Simulation summary

r2SCAN predicts that LaPtAuZn2 (space group P4/nmm) has a D_calc of 11.00 g cm⁻³, an average nearest-neighbour interatomic distance of 2.693 Å and a mean bond length at the Au site for 4-fold coordination of 2.606 Å.
HSE06 gives TiW (space group Pm-3m) a near-Fermi-level density of states (DOS, window half-width ≈ 0.4 eV) of 1.254 states/eV per atom.
PET-OMAD-S (machine-learned potential) predicts that V3Mo3Si2 (space group R-3) (periodic 2/2 multilayer) has a G_Hill of 129.9 GPa, an isotropic Young's modulus in the Voigt–Reuss–Hill (VRH) scheme of 325.6 GPa, a Voigt-Reuss-Hill Poisson ratio ν_VRH of 0.254, a polycrystalline longitudinal sound velocity of 7.152 km s⁻¹, an aggregate shear-wave velocity V_S of 4.110 km s⁻¹ and a Debye temperature from elastic wave velocities of 571.9 K.
HSE06 predicts that Mn2CoRhZn4 (space group P4/mmm) (periodic 1/1 multilayer) has a near-Fermi-level density of states (DOS, window half-width ≈ 0.4 eV) of 0.282 states/eV per atom, a near-E_F spin polarization of -23.24 % and a largest atomic spin magnetic moment of 4.222 μB.
r2SCAN predicts that YZn2AlGa (space group P4/nmm) (periodic 1/1 multilayer) has a volume per atom of 18.0 Å³/atom.
r2SCAN+rVV10 predicts that Sn2Ge2SSe3 (space group Pm) (2 + 2 superlattice) has an electron band mass of 0.38 m0.
HSE06 predicts that MgPbBi2 (space group P4/mmm) has a computed band gap of 0.00 eV.
r2SCAN gives Y2Cr2In (space group Cmmm) a volume per atom of 21.7 Å³/atom.
MACE-MPA-0 (machine-learned potential) predicts that rock-salt InAs (space group Fm-3m) has a G_Hill of 26.87 GPa, an isotropic Young's modulus in the Voigt–Reuss–Hill (VRH) scheme of 70.62 GPa, a second-order elastic constant C11 of 123.1 GPa, a second-order elastic constant C12 of 33.34 GPa, a second-order elastic constant C44 of 18.81 GPa and a Voigt-Reuss-Hill Poisson ratio ν_VRH of 0.314. In experiments on InAs (F-43m), the shear modulus is 28 GPa, the Young's modulus is 74 GPa and the Poisson's ratio is 0.3.
PBEsol predicts that CsCl-type RhAl has a ΔH_f of -1.09 eV atom⁻¹. In the lab, RhAl (Pm-3m) shows a formation enthalpy of -212.7 kJ/mol, or -1.102 eV/atom (powder, direct synthesis calorimetry).
GFN1-xTB (tight binding) predicts that ordered AlAs0.5P0.5 (space group P-6m2) (periodic 1/1 multilayer) has a G_Hill of 29.02 GPa, an isotropic Young's modulus in the Voigt–Reuss–Hill (VRH) scheme of 78.09 GPa, a highest Γ-point phonon frequency of the simulation cell of 281.4 cm-1, a Voigt-Reuss-Hill Poisson ratio ν_VRH of 0.345, a polycrystalline longitudinal sound velocity of 5.615 km s⁻¹ and an aggregate shear-wave velocity V_S of 2.729 km s⁻¹.
r2SCAN predicts that Sc3InS6 (space group R3) has a ΔH_f of -1.81 eV atom⁻¹.
mBEEF predicts that VMoNi4 (space group Pmmm) (periodic 1/1 multilayer) has a ΔH_f of -0.15 eV atom⁻¹.
PBEsol predicts that Zr2V2GeSi (space group P4mm) has a near-Fermi-level density of states (DOS, window half-width ≈ 0.4 eV) of 0.517 states/eV per atom.
PBEsol predicts that Fe2CoPdNi4 (space group Pmma) (periodic 2/2 multilayer) has a D_calc of 9.487 g cm⁻³, an average nearest-neighbour interatomic distance of 2.449 Å, a cell parameter a of 5.015 Å, a lattice parameter b of 3.564 Å, a c-axis lattice parameter of 10.02 Å and a mean bond length at the Pd site for 12-fold coordination of 2.542 Å.
PET-OMat-S (machine-learned potential) gives CrNi3 (space group P4/mmm) a G_Hill of 90.01 GPa, an isotropic Young's modulus in the Voigt–Reuss–Hill (VRH) scheme of 236.0 GPa, a second-order elastic constant C11 of 378.6 GPa, a second-order elastic constant C12 of 87.71 GPa, a second-order elastic constant C13 of 162.0 GPa and a second-order elastic constant C33 of 293.6 GPa.
MS1 predicts that CoNiSi (space group Pnma) (remark: doubtful: it includes the strain energy of another functional's geometry) has a ΔH_f of -0.40 eV atom⁻¹.
HISS+SOC predicts that Sc2SeSF2 (space group Pmm2) (periodic 3/3 multilayer) has a computed band gap of 1.65 eV.
HSE12s predicts that 1T-TaS2 has a near-Fermi-level density of states (DOS, window half-width ≈ 0.4 eV) of 0.404 states/eV per atom.
HSE06 gives MgAlGaSe4 (space group P222) (periodic 3/3 multilayer) a mean bond length at the Ga site for 4-fold coordination of 2.432 Å.
OFR2 gives Hf4ZrTiN2 (space group Cmmm) (periodic 1/1 multilayer) a near-Fermi-level density of states (DOS, window half-width ≈ 0.4 eV) of 0.599 states/eV per atom.
PBEsol gives Ni3Pd3Sn2 (space group Pmm2) (1 + 1 superlattice) a near-Fermi-level density of states (DOS, window half-width ≈ 0.4 eV) of 0.713 states/eV per atom.
r2SCAN gives MoWIrPt5 (space group Amm2) (periodic 1/1 multilayer) a near-Fermi-level density of states (DOS, window half-width ≈ 0.4 eV) of 0.742 states/eV per atom.
LDA gives Ga2Se2S (space group I4_1md) (remark: doubtful: it includes the strain energy of another functional's geometry) a ΔH_f of -0.58 eV atom⁻¹.
LDA gives inverse Heusler Mn2CoSi a near-Fermi-level density of states (DOS, window half-width ≈ 0.4 eV) of 0.833 states/eV per atom, a near-E_F spin polarization of 51.51 % and a largest atomic spin magnetic moment of 2.327 μB.
HSE06 predicts that rock-salt SrO has a computed band gap of 4.77 eV. Measurements on it find a band gap of 5.7 eV.
OFR2 gives TaNbCo8Cu2 (space group P-4m2) (periodic 1/1 multilayer) a near-Fermi-level density of states (DOS, window half-width ≈ 0.4 eV) of 1.144 states/eV per atom, a near-E_F spin polarization of -46.96 % and a largest atomic spin magnetic moment of 1.098 μB.
LDA gives alpha′-CoFe a near-Fermi-level density of states (DOS, window half-width ≈ 0.4 eV) of 1.017 states/eV per atom, a near-E_F spin polarization of -65.06 % and a largest atomic spin magnetic moment of 2.626 μB. Measurements on it find an ordered moment of 3 μB (B2, for Fe, ordered alloy, approximate value, polarised neutron diffraction).
r2SCAN gives ordered Zr0.5Ti0.5Si2 (space group C2/m) (periodic 2/2 multilayer) a D_calc of 4.481 g cm⁻³, an average nearest-neighbour interatomic distance of 2.515 Å, a cell parameter a of 14.25 Å, a lattice parameter b of 3.616 Å, a c-axis lattice parameter of 7.234 Å and an angle between the a and c axes of the conventional cell of 90.10 °.
v2-sregTM predicts that a 2D slab of Te2As2S (180°-twisted bilayer, Te-on-S stacking) has a valence band maximum below the vacuum level of 4.87 eV.
MACE-MPA-0 (machine-learned potential) predicts that Hf4ZnSn (space group P4/mmm) (1 + 1 superlattice) has a G_Hill of 27.87 GPa, an isotropic Young's modulus in the Voigt–Reuss–Hill (VRH) scheme of 75.82 GPa, a Voigt-Reuss-Hill Poisson ratio ν_VRH of 0.360, a polycrystalline longitudinal sound velocity of 3.275 km s⁻¹, an aggregate shear-wave velocity V_S of 1.532 km s⁻¹ and a Debye temperature from elastic wave velocities of 186.3 K.
r2SCAN+D3(BJ) predicts that Cu2TlInSe4 (space group I-4) (periodic 1/1 multilayer) (remark: doubtful: it includes the strain energy of another functional's geometry) has a ΔH_f of -0.41 eV atom⁻¹.